Computed values

Q: What does MS1 give for tetragonal RbNaZn₂P₂ (space group P4mm, No. 99)?
A: The volume per atom is 23.1 Å³ per atom.

Q: What does MACE-MPA-0 (machine-learned potential) give for CaAuAl6 (space group P4/mmm)?
A: The volume per atom is 20.0 Å³ per atom.

Task: estimate the GFN1-xTB (tight binding) result for tetragonal Ge₁₃C (space group I-4m2, No. 119).
Answer: volume per atom 22.5 Å³ per atom

Task: estimate the r2SCAN result for trigonal YAlPAs (space group P3m1, No. 156).
Answer: volume per atom 26.9 Å³ per atom

Task: estimate the LDA result for Mo3Ru (space group Pm-3n).
Answer: volume per atom 14.7 Å³ per atom

Q: What does r2SCAN give for rhombohedral LaRhCo₂ (space group R-3m, No. 166)?
A: The volume per atom is 19.2 Å³ per atom.

Task: estimate the vdW-DF2 result for cubic TiS₂.
Answer: volume per atom 21.1 Å³ per atom
Measurements on TiS2 (C2/m) find a volume of 39.12 Å³/atom (diffraction).

Task: estimate the PBEsol result for monoclinic Pb₆SSe₅ (space group C2/m, No. 12) (-1% (100) biaxial strain).
Answer: volume per atom 27.7 Å³ per atom

Q: What does HSE12 give for cubic CuSnBi (space group F-43m, No. 216)?
A: The volume per atom is 24.3 Å³ per atom.

Q: What does AM05 give for tetragonal Mg₂TiCd (space group P4/mmm, No. 123) (remark: not the ground state; doubtful)?
A: The volume per atom is 19.3 Å³ per atom.

Task: estimate the r2SCAN result for monoclinic Ca₂SeS₂ (space group C2/m, No. 12).
Answer: volume per atom 23.9 Å³ per atom

Task: estimate the r2SCAN result for ZnIn2Se4 (space group I-4).
Answer: volume per atom 27.5 Å³ per atom
Experiment gives it a volume of 26.60 Å³/atom (diffraction).

Q: What does HSE06 give for D022 TaAl₃ (-1% (100) biaxial strain)?
A: The volume per atom is 15.5 Å³ per atom.
In experiments on unstrained TaAl3 (I4/mmm), the volume is 15.75 Å³/atom (293 K, diffraction).

Q: What does SevenNet-l3i5 (machine-learned potential) give for tetragonal Ti₂SiC (space group P4/mmm, No. 123) (under uniaxial strain of -0.5% in the [100] direction)?
A: The volume per atom is 13.6 Å³ per atom.

Q: What does HSE06 give for VAl (space group Cmmm)?
A: The volume per atom is 13.9 Å³ per atom.

Task: estimate the r2SCAN result for cubic CaLiYIn (space group F-43m, No. 216).
Answer: volume per atom 27.1 Å³ per atom

Task: estimate the r2SCAN+rVV10 result for FeSbO4 (space group Cmmm).
Answer: volume per atom 11.0 Å³ per atom

Task: estimate the PBEsol result for monoclinic TiTa (space group P2₁/m, No. 11).
Answer: volume per atom 17.1 Å³ per atom

Q: What does HSE06 give for monoclinic MoBiAs (space group C2/m, No. 12)?
A: The volume per atom is 22.6 Å³ per atom.

Q: What does r2SCAN+rVV10 give for monoclinic Sb₂STeSe (space group P2/m, No. 10)?
A: The volume per atom is 28.1 Å³ per atom.

Task: estimate the PBEsol result for monoclinic TeO₂ (space group C2, No. 5) (remark: doubtful: it relaxed to a cell whose proportions differ from the given one's by over 8%).
Answer: volume per atom 15.1 Å³ per atom
In experiments on TeO2 (P41212), the volume is 14.66 Å³/atom (diffraction).

Task: estimate the PBEsol result for triclinic Zr₂TaNb₅S₁₂ (space group P1, No. 1).
Answer: volume per atom 20.4 Å³ per atom

Q: What does HSE06 give for orthorhombic La₂OSe₂ (space group Ibam, No. 72)?
A: The volume per atom is 24.3 Å³ per atom.

Task: estimate the r2SCAN result for tetragonal Nb₅W₃ (space group P4/mmm, No. 123).
Answer: volume per atom 17.1 Å³ per atom

Q: What does r2SCAN+D3(BJ) give for SrIn2 (space group P4/nmm)?
A: The volume per atom is 30.7 Å³ per atom.

Task: estimate the r2SCANh+SOC result for orthorhombic Ag₃AsS₄ (space group Pmn2₁, No. 31).
Answer: volume per atom 22.6 Å³ per atom
Experimentally, it has a volume of 22.33 Å³/atom (diffraction).

Task: estimate the SevenNet-l3i5 (machine-learned potential) result for TaAl5 (space group Cm).
Answer: volume per atom 16.4 Å³ per atom

Task: estimate the HSE06 result for chalcopyrite CuAlS₂ (space group I-42d, No. 122).
Answer: volume per atom 18.7 Å³ per atom
When it is measured, the volume is 18.38 Å³/atom (diffraction).

Q: What does r2SCAN give for trigonal As₂O₃ (space group P31c, No. 159) (at p = 2.5 GPa)?
A: The volume per atom is 13.8 Å³ per atom.
Experiment gives As2O3 (P21/c) at ambient pressure a volume of 15.30 Å³/atom (diffraction).

Task: estimate the r2SCAN+D3(BJ)-ATM result for rhombohedral Hf₃Ge₃N₈ (space group R-3m, No. 166) (+3% (11-20) biaxial strain).
Answer: volume per atom 12.0 Å³ per atom

Q: What does BEEF-vdW give for TiFeCoSi (space group F-43m)?
A: The volume per atom is 11.7 Å³ per atom.

Q: What does HSE06 give for tetragonal Ti₄V₄C₃N (space group I4mm, No. 107)?
A: The volume per atom is 11.2 Å³ per atom.